Calculated properties

r²SCAN+rVV10 run on Dy2GeBr2 (space group P-3m1), (0001) surface (remark: 4f levels left out) finished: ionization energy = 4.7 eV
r²SCAN run on Sr₂GaNbO₆ (space group I4/m), (100) facet finished: ionization energy = 6.4 eV
r²SCAN+rVV10 run on In₃AsS₆ (space group P-1), (001) facet finished: ionization energy = 6.2 eV
r²SCAN run on magnesium orthovanadate (space group Cmce), (130) facet finished: ionization energy = 7.7 eV
r²SCAN+rVV10 run on 1T-zirconium(IV) selenide, (0001) facet finished: ionization energy = 6.0 eV; vs lab value: ZrSe2 (P-3m1): ionisation energy = 6.12 eV (single crystal, (001) face, photoemission)
r²SCAN run on pyrochlore LHO, (110) facet finished: ionization energy = 5.5 eV
r²SCAN+rVV10 run on Cs2RbAg3P2 (space group R-3m), (0001) surface finished: ionization energy = 2.3 eV
r²SCAN run on CsPd2O3 (space group R-3m), (0001) surface finished: ionization energy = 1.0 eV